| Compound | Symmetry | System | Method | Remark | Result | observed |
|---|---|---|---|---|---|---|
| CaTeO4 | Cmcm | - | HSE06@PBE | - | computed band gap 4.21 eV | - |
| CdTe | P6_422 | - | HSE06@PBE | doubtful: the step to a band edge, which was taken from another method's bands, may not hold here | computed smallest direct gap 0.917 eV | CdTe (F-43m): band gap 1.49 eV (300 K) |
| ordered W0.5Mo0.5Ge0.5Si1.5 | P4mm | biaxially strained by +2.4% in the (001) plane | LAK | - | density of states within about 0.4 eV of the Fermi level 0.098 states/eV per atom | - |
| full-Heusler LiPd2Ge | - | - | LDA | - | volume 13.0 Å³/atom | - |
| In8Te3Se3S2 | P3m1 | +1.2% shear strain between [11-20] and [0001] | PBE+D3(BJ) | doubtful: the k-points may have missed a band edge, or a crossing of bands | computed band gap 0.15 eV | - |
| TiSi3O8 | C2 | - | PBEsol | - | density 2.088 g/cm³; mean distance to the nearest neighbour 1.637 Å; lattice constant b 7.575 Å; β of the conventional cell 90.00 ° | - |
| PbGeBr4 | C2/m | - | PET-OMat-S (machine-learned potential) | - | lowest optical phonon at the zone centre (negative if imaginary) -93.06 cm⁻¹ | - |
| AgHgAsS3 | Cc | biaxially strained by -1.5% in the (001) plane | PET-MAD-S 1.6 (machine-learned potential) | - | volume 22.5 Å³/atom | unstrained AgHgAsS3 (Cc): volume 21.86 Å³/atom (diffraction) |
| Co2PdNi3 | P3m1 | biaxially strained by -4.5% in the (0001) plane | revTPSS | - | net moment 0.93 μB/atom | - |
| ordered Mg0.5Zn0.5O | Pmm2 | Pmm2 ordered phase | r2SCAN | - | energy of formation -2.28 eV/atom | - |
| K2LaLuTe4 | C2/m | - | PBEsol | - | lowest optical phonon at the zone centre (negative if imaginary) 53.18 cm⁻¹ | - |
| ordered In0.8Ga0.2P0.6As0.4 | R3m | - | PBE | - | energy of formation -0.25 eV/atom | - |
| GaP | R-3m | +3.6% equibiaxial strain in (0001), other strain components zero | PBEsol | - | computed band gap 0.71 eV | unstrained GaP (cubic, F-43m): band gap 2.26 eV (300 K) |
| ordered W0.5Mo0.5GeSi | Amm2 | - | PET-OMAD-S (machine-learned potential) | - | volume 14.1 Å³/atom | - |
| ordered Hf0.25Ti0.75N | Pm-3m | - | PBEsol | - | bulk modulus 291 GPa | - |
| rock-salt HgTe | Fm-3m | - | WC | - | density of states within about 0.2 eV of the Fermi level 0.608 states/eV per atom; mean Fermi velocity 8.057 10⁵ m/s | - |
| RbKMg2F6 | P4/mmm | -2.4% biaxial strain in the (001) plane, other dimensions held | PET-OMat-S (machine-learned potential) | - | energy relative to the unstrained cell 8.392 meV/atom; mean in-plane stress, positive in tension -4.387 GPa | - |
| BaPtSb | P-6m2 | - | PBEsol | - | energy of formation -0.91 eV/atom | - |
| 2H-WTe2 | - | - | rVV10 | - | volume 26.5 Å³/atom | - |
| Ba3IrMn2O9 | R3m | -4.5% equibiaxial strain in (0001), other strain components zero | PBEsol | - | mean distance to the nearest neighbour 2.049 Å; shortest distance from Ba to its first shell of neighbours 2.685 Å; longest distance from Ba to its first shell of neighbours 3.437 Å | - |
| Ge9Si5 | R3m | - | MACE-MPA-0 (machine-learned potential) | - | energy of formation 0.02 eV/atom | - |
| α-CsPbCl3 | - | biaxially strained by +0.8% in the (111) plane | PET-OMat-S (machine-learned potential) | - | energy relative to the unstrained cell 0.345 meV/atom; mean in-plane stress, positive in tension 0.187 GPa | - |
| Ti4C3N | Pm-3m | biaxially strained by +1.6% in the (001) plane | PBEsol | - | density of states within about 0.2 eV of the Fermi level 0.228 states/eV per atom; energy relative to the unstrained cell 9.347 meV/atom; mean in-plane stress, positive in tension 9.408 GPa | - |
| Ni3In3Sn2 | Pm | - | PET-OMat-S (machine-learned potential) | - | volume 19.5 Å³/atom | - |